Simulation summary

- monoclinic Ti6C5 (No. 12): r2SCAN meta-GGA calculated band gap 0.0 eV
- monoclinic Ba2SiTe2S2 (No. 11): HSE06 hybrid DFT calculated band gap 2.1 eV
- triclinic Fe11Ti5O24 (No. 1): r2SCAN meta-GGA calculated band gap 0.3 eV
- rhombohedral magnesium metastannate (MgSnO3) (No. 161): DD-r2SCANH with spin-orbit coupling calculated band gap 5.5 eV; vs measured: MgSnO3 (phase not stated): optical gap 3.38 eV (film, direct allowed, spray-deposited from 1:1 Mg:Sn solution, annealed at 500 C, Tauc plot)
- monoclinic Mg31WC48 (No. 8): HSE06 hybrid DFT calculated band gap 1.3 eV
- triclinic IrVSb4C6O6F26 (No. 1): HSE06 hybrid DFT calculated band gap 3.4 eV
- monoclinic LaPr15I16O80 (No. 5): HSE06 hybrid DFT (remark: 4f levels left out) calculated band gap 3.1 eV
- HgZn7(O2)8 (R-3): r2SCANh calculated band gap 3.2 eV
- monoclinic ordered Cs1.75Na0.25PdI6 (No. 8): HSEsol calculated band gap 1.4 eV
- NbWS4 (Pm): r2SCAN+rVV10 calculated band gap 0.0 eV
- triclinic InSe3 (No. 1): r2SCAN+rVV10 calculated band gap 0.9 eV
- CdAl4Sb4S (Imm2): HSE06 hybrid DFT calculated band gap 1.7 eV
- monoclinic Sr8Ca15VSb16 (No. 8): HSEsol calculated band gap 1.4 eV
- orthorhombic Li2PO2N (No. 36): HSE06 hybrid DFT calculated band gap 7.7 eV
- monoclinic Sr23CuNb4O32 (No. 8): r2SCAN meta-GGA calculated band gap 0.2 eV
- orthorhombic barium silicide: HSE06 hybrid DFT calculated band gap 1.3 eV; vs measured: band gap 1.3 eV (orthorhombic, BaSi2 type, 300 K, indirect; one of two listed values)
- rhombohedral Ca3MgTe4 (No. 166): HSE06 hybrid DFT calculated band gap 2.4 eV
- orthorhombic Ga2AlN3 (No. 44): G0W0 with spin-orbit coupling calculated band gap 4.2 eV; vs measured: Ga2AlN3 (alloy, P63mc): band gap 4.09 eV (film, photoluminescence peak)
- CuMg2InS4 (I-42m): HSE06 hybrid DFT calculated band gap 2.5 eV
- monoclinic Zn16CO15 (No. 8): B3LYP calculated band gap 2.0 eV
- trigonal SnB2O3F2 (No. 157): HSE06 hybrid DFT calculated band gap 5.8 eV; vs measured: band gap 5.1 eV (powder, UV-vis reflectance)
- Na6Sn2Se7 (C2/c): HSE06 hybrid DFT calculated band gap 2.4 eV
- monoclinic In8TiSi7O28 (No. 8), treated as non-magnetic: B3LYP calculated band gap 4.8 eV
- triclinic Gd3BiMo6O24 (No. 1): HSE06 hybrid DFT calculated band gap 4.2 eV